Computed values

formula & space group & system & functional & remark & calculated smallest valence-to-conduction band separation at the same k-point [eV] & observed \\
\hline
RbPb2Cl5 & P21/c & on the r2SCAN+rVV10 structure & mTASK & - & 5.86 & band gap 4.83 eV (monoclinic) \\
CaGeO$_3$ perovskite & Pnma & - & B3LYP & - & 3.95 & - \\
LiBaF$_3$ & Pm-3m & - & r²SCAN+D4 & - & 7.41 & band gap 9.8 eV \\
beta-SrCN2 & R-3m & - & optB88-vdW & - & 4.05 & - \\
half-Heusler YPtSb & - & based on the r2SCAN crystal structure & PBE0 & - & 1.38 & band gap 0.16 eV (high-temperature resistivity) \\
CsGeI3 & R3m & - & B3LYP & it relaxed far from the starting structure & 2.55 & band gap 1.63 eV \\
K$_3$B$_6$O$_{10}$Cl & R3m & based on the r2SCAN crystal structure & CAM-B3LYP & - & 9.94 & - \\
Pb4FeSb6S14 & P21/c & - & rVV10 & - & 0.26 & - \\
rock-salt LaN & Fm-3m & - & HSEsol & - & 0.54 & - \\
Sr$_2$ZnSn$_2$OS$_6$ & P-42$_1$m & - & HSE06 & - & 3.26 & band gap 3.52 eV (tetragonal) \\
PbFeO(BO$_3$) & Pnma & - & PBE0 & - & 4.30 & - \\
half-Heusler LaPdBi & - & - & r²SCAN+D3 & - & 0.73 & - \\
CdMoTeO6 & P-421m & on the r2SCAN+rVV10 structure & HLE17 & - & 3.39 & band gap 3.59 eV (tetragonal) \\
K$_3$B$_6$O$_{10}$Br & R3m & - & revPBE+D3 & - & 5.50 & - \\
tetragonal BiOBr & P4/nmm & - & HSE06+D3 & - & 3.30 & smallest direct gap 3.0 eV (293 K, optical absorption) \\
inverse spinel MgIn$_2$S$_4$ & Imma & - & BLYP & - & 0.57 & - \\
Cs5P5Se12 & P-4 & on the r2SCAN+rVV10 structure & HSE06 & - & 2.40 & optical gap 2.17 eV (approximate absorption edge) \\
RbAg$_2$SbS$_4$ & P3$_2$21 & - & vdW-DF3-opt2 & - & 0.61 & - \\
chalcopyrite CdSiAs2 & I-42d & on the r2SCAN structure & r²SCANh & - & 1.56 & band gap 1.6 eV \\
CsMnBr3 & P63/mmc & - & r²SCAN0 & - & 5.99 & - \\
calcite-type GaBO$_3$ & R-3c & based on the r2SCAN crystal structure & LC-ωPBE & - & 12.13 & - \\
SrB$_6$ & Pm-3m & - & HSE06 & - & 0.44 & band gap 1.15 eV (cubic hexaboride, single crystal, ARPES) \\
chalcopyrite-type ZnGeP$_2$ & - & based on the r2SCAN crystal structure & PBE0 & - & 2.69 & smallest direct gap 2.34 eV (300 K, reflectance spectra) \\
Na$_2$Zn$_3$(SeO$_3$)$_4$ & C2/c & - & r²SCAN+D4 & - & 4.20 & - \\